Calculated properties

Ti2Co [I4/mmm], -1.2% uniaxial strain along [110]
functional: LDA (VWN)
total magnetic moment per atom: 0.00 μ_B/atom

rhombohedral Sn$_{2}$Ge$_{2}$Si$_{3}$ [R3m, #160]
functional: SevenNet-l3i5 (machine-learned potential)
arithmetic mean of the Voigt and Reuss shear moduli: 25.87 GPa
Hill-averaged Young's modulus: 68.20 GPa
C11: 101.5 GPa
C12: 46.19 GPa
C13: 40.51 GPa
C33: 104.8 GPa

triclinic C$_{4}$H$_{8}$N$_{2}$O$_{2}$Se [P$\bar{1}$, #2], ε_[010] = -1.5%, uniaxial
functional: PET-MAD-S 1.6+D3(BJ) (machine-learned potential)
volume: 9.6 Å³ per atom

cubic trimanganese silicide [Pm$\bar{3}$m, #221]
functional: PET-OMat-S (machine-learned potential)
arithmetic mean of the Voigt and Reuss shear moduli: 68.31 GPa
Hill-averaged Young's modulus: 168.7 GPa
C11: 138.9 GPa
C12: 89.47 GPa
C44: 131.0 GPa
Poisson's ratio from the Hill-averaged bulk and shear moduli: 0.235

monoclinic SnMo$_{2}$Se$_{4}$Te$_{2}$ [Cm, #8]
functional: HSE06
computed band gap E$_{g}$: 0.00 eV

KNaMgCdBi2 [Pmm2]
functional: HSE06
computed direct band gap: 0.183 eV

C11b Cr$_{2}$Al, pressure: 6 GPa
functional: GW (G0W0@PBEsol)
computed band gap E$_{g}$: 0.00 eV

orthorhombic zirconium trisulfide [Cmcm, #63], ε_[001] = +0.5%, uniaxial
functional: rev-vdW-DF2
remark: doubtful
reciprocal of the direction-averaged inverse hole effective mass: 1.217 m_e
experiment: unstrained ZrS3 (P21/m): hole mass 0.87 m_e (along b, nano-ARPES)

tetragonal Ti-Pt compound TiPt$_{7}$ [I4/mmm, #139], (001)-plane biaxial strain: -0.5%
functional: r2SCAN
mean density of states in a window of roughly ±0.2 eV centred on E$_{F}$: 0.894 states/eV per atom
E(ε) − E(0): 0.891 meV per atom
mean in-plane stress σ$_{∥}$ (positive = tensile): -1.662 GPa

monoclinic LiCrS$_{2}$ (lithium chromium sulfide) [C2/m, #12]
functional: AM05
computed band gap E$_{g}$: 0.72 eV

wolframite-type GaTaO4 [P2/c], +2% biaxial strain in the (010) plane, other dimensions held
functional: AM05
computed band gap E$_{g}$: 3.18 eV
experiment: unstrained GaTaO4 (P2/c): band gap 4.61 eV (powder, diffuse reflectance)

hexagonal KNbS$_{2}$ (potassium niobium sulfide) [P$\bar{6}$m2, #187]
functional: vdW-DF-C09
remark: without LO-TO splitting
highest phonon wavenumber at q = 0 (without LO–TO splitting): 417 1/cm

monoclinic C$_{4}$H$_{7}$N$_{3}$Te$_{2}$ [P2$_{1}$/c, #14]
functional: r2SCAN+D3(BJ)
remark: doubtful: the cells may differ in a second way, such as a distortion that only some of them made, so their differences needn't come from the stated change
volume: 13.3 Å³ per atom

monoclinic CuNbO$_{3}$ (copper niobium oxide) [C2/m, #12], ε_[001] = +1.5%, uniaxial
functional: B3LYP
computed direct band gap: 2.698 eV
experiment: unstrained CuNbO3 (C2/m): smallest direct gap 2.09 eV (powder, diffuse reflectance)

rhombohedral Pt$_{3}$PdS$_{8}$ (platinum palladium sulfide) [R$\bar{3}$m, #166]
functional: r2SCAN+D3(BJ)
remark: doubtful
reciprocal of the direction-averaged inverse hole effective mass: 1.926 m_e

tetragonal BFO [P4mm, #99], ε_[110] = -1.2%, uniaxial
functional: r2SCAN+rVV10
mean ε$_{trans}$: 0.424 %